First-principles data

formula; symmetry; system; method; remark; result; experiment
Nb2Zr2CN; P4mm; using the Nb2W2CN cell parameters; DFT-PBEsol; -; "average nearest-neighbor distance 2.043 angstrom; average distance from the Zr site to its first coordination shell 2.068 angstrom"; -
Al2BP3; I-4m2; [100] axis strained uniaxially by +1%; DFT-PBEsol; without LO-TO splitting; highest-frequency Γ mode without LO–TO splitting 637 cm⁻¹; -
Ti2Mo2CN; I-4m2; -; WC; -; density of states N(E) averaged over approximately EF ± 0.2 eV 0.800 states/eV per atom; -
HfSiC2; P-4m2; [100] axis strained uniaxially by -3%; SCAN; -; "strain energy 11.60 meV atom⁻¹; applied uniaxial stress (σ > 0 for tension) -9.431 GPa"; -
Li3Al2; R-3m; -; PET-OMAD-S (machine-learned potential); -; "Voigt–Reuss–Hill shear modulus 31.79 GPa; VRH Young's modulus 74.41 GPa; stiffness matrix element C11 103.6 GPa; stiffness matrix element C12 17.60 GPa; stiffness matrix element C13 4.19 GPa; stiffness matrix element C33 83.57 GPa"; -
TaWVRu; F-43m; -; DFT-PBE; -; "density of states N(E) averaged over approximately EF ± 0.2 eV 0.588 states/eV per atom; average vF 3.051 10⁵ m/s"; -
LuIn3 intermetallic; Pm-3m; -; DFT-PBEsol; -; "lattice parameter a 4.524 angstrom; density ρ 9.314 g/cm³; average nearest-neighbor distance 3.199 angstrom"; a = 4.553 Å (diffraction)
α-Zr; -; at 4 gigapascals; DFT-PBEsol; -; "minimum optical phonon frequency ω_min at the Γ point (imaginary modes negative) 60.67 cm⁻¹; ρph(300 K) in the ab plane 52.37 μΩ-cm; c-axis resistivity due to electron-phonon scattering at 300 K 41.71 μΩ-cm; total EPC strength λ 0.759; electron mean free path at 300 K 2.979 nm"; "Zr (P63/mmc) at ambient pressure: electron–phonon coupling constant 0.41 (empirical value); Zr (α hcp, P63/mmc) at ambient pressure: resistivity 40 μΩ cm; Zr (α, P63/mmc) at ambient pressure: resistivity 41 μΩ cm (293 K)"
CsCl-type CoGa; -; -; DFT-PBEsol; without LO-TO splitting; highest-frequency Γ mode without LO–TO splitting 245 cm⁻¹; -
Janus SnSSe; P3m1; +3% equibiaxial strain in (0001); SevenNet-l3i5+D3(BJ) (machine-learned potential); without LO-TO splitting; highest-frequency Γ mode without LO–TO splitting 285 cm⁻¹; -
GaAl2As2Sb; I-4m2; -; DFT-PBEsol; -; bulk modulus B 64 GPa; -
Ti2RuCu intermetallic; P4/mmm; -; SevenNet-l3i5 (machine-learned potential); -; volume per atom 14.8 Å^3/atom; -